Calculated properties

Formula & Symmetry & Functional & Magnetic moment [μB/atom] & measured \\
\hline
RuMgLaSrO₆ & Pc, No. 7 & r2SCAN & 0.00 & - \\
AgPbAuS$_2$ & C2/c & r2SCAN+rVV10 & 0.00 & - \\
Y2Os3Al & R-3m & r2SCAN & 0.22 & - \\
CaO$_4$H$_4$(O$_2$) & C2/m & r2SCAN & 0.00 & - \\
LiBaVO$_4$ & I-4 & r2SCAN+rVV10 & 0.00 & - \\
MgSnF$_4$ & P6$_3$mc & PBE & 0.00 & - \\
Ba$_4$MnO$_5$ & Pmmn & r2SCAN & 0.00 & - \\
ScZrAsTe & R3m & r2SCAN & 0.00 & - \\
Li$_2$PtSn & F-43m & r2SCAN+rVV10 & 0.00 & - \\
Nb6SiB3 & Amm2 & PBE & 0.00 & - \\
sodium ferrite & Pna2$_1$ & r2SCAN+rVV10 & 0.00 & NaFeO2 (R-3m): saturation moment per atom = 1.25 μB (in a saturating field, pulsed-field magnetization to 25 T) \\
Sr$_2$ZnReO$_6$ & I4/m & PBE & 0.10 & - \\
Sr$_2$MnI$_4$F$_2$ & P-4m2 & r2SCAN+rVV10 & 0.00 & - \\
cubic Rb3Bi & Fm-3m & r2SCAN & 0.00 & - \\
HgSnF8 & Cmmm & r2SCAN+rVV10 & 0.00 & - \\
Na$_2$RuIrO$_6$ & P-1 & r2SCAN+rVV10 & 0.00 & - \\
H$_2$SiO & P-1 & r2SCAN+D4 & 0.00 & - \\
AgRuO$_3$ & R-3 & r2SCAN & 0.00 & - \\
thallium aluminum sulfate & R-3m & r2SCAN+rVV10 & 0.00 & - \\
La$_9$Ni$_2$Sb$_8$ & P31m & r2SCAN & 0.04 & - \\
Li$_3$Sn & Fm-3m & r2SCAN & 0.00 & - \\
Zr$_2$Mn$_2$TlAl & Cmcm & PBE & 0.00 & - \\
Ba$_2$Cd$_2$Sb$_3$ & C2/m & HSEsol & 0.00 & - \\
Mg$_2$Mn$_4$Fe$_5$Ge$_9$ & Cmm2 & r2SCAN & 0.30 & - \\